{"compound": "GdAu₃O₆", "space_group": "C2/c", "method": "HSE06, on the structure from HSEsol, of the electrons alone, at long wavelengths", "n_HSE06": 2.354, "HSE06-calculated refractive-index anisotropy Δn": 0.252}
{"compound": "B6As", "space_group": "R-3m", "method": "HSE06, on the structure from r2SCAN+rVV10, of the electrons alone, at long wavelengths", "n_HSE06": 2.671, "HSE06-calculated refractive-index anisotropy Δn": 0.031}
{"compound": "BiIn₂S₄", "space_group": "P4/nnc", "method": "HSE06, on the structure from r2SCAN, of the electrons alone, at long wavelengths", "n_HSE06": 2.455, "HSE06-calculated refractive-index anisotropy Δn": 0.003}
{"compound": "K4TaNb3O8F8", "space_group": "P2/c", "method": "HSE06, on the structure from r2SCANh, of the electrons alone, at long wavelengths", "n_HSE06": 1.727, "HSE06-calculated refractive-index anisotropy Δn": 0.363}
{"compound": "PbGeTe₂", "space_group": "R3m", "method": "HSE06, on the structure from r2SCAN+rVV10, of the electrons alone, at long wavelengths", "n_HSE06": 5.265, "HSE06-calculated refractive-index anisotropy Δn": 0.148}
{"compound": "Cu₆Cr₃RhMo₄O₂₄", "space_group": "R3̄", "method": "HSE06, on the structure from r2SCANh, of the electrons alone, at long wavelengths", "n_HSE06": 2.732, "HSE06-calculated refractive-index anisotropy Δn": 0.039}
{"compound": "IrTa₃O₉", "space_group": "P6₃22", "method": "HSE06, on the structure from r2SCANh, of the electrons alone, at long wavelengths", "n_HSE06": 2.361, "HSE06-calculated refractive-index anisotropy Δn": 0.134}
{"compound": "Hf3Ti7O20", "space_group": "P2/c", "method": "HSE06, on the structure from HSEsol, of the electrons alone, at long wavelengths", "n_HSE06": 2.308, "HSE06-calculated refractive-index anisotropy Δn": 0.158}
{"compound": "AlRe3O12", "space_group": "R3c", "method": "HSE06, on the structure from r2SCANh, of the electrons alone, at long wavelengths", "n_HSE06": 1.614, "HSE06-calculated refractive-index anisotropy Δn": 0.030}
{"compound": "3C-carborundum", "experiment": "refractive index = 2.7 (3C, 300 K); SiC (phase not stated): size of the birefringence = 0.043 (single crystal, at 589 nm)", "method": "HSE06, on the structure from r2SCANh, of the electrons alone, at long wavelengths", "n_HSE06": 2.524, "HSE06-calculated refractive-index anisotropy Δn": 0.000}
{"compound": "Mg₃Al₂Si₃O₁₂", "space_group": "Ia3̄d", "experiment": "refractive index = 1.714 (at 589 nm)", "method": "HSE06, on the structure from r2SCAN, of the electrons alone, at long wavelengths", "n_HSE06": 1.698, "HSE06-calculated refractive-index anisotropy Δn": 0.000}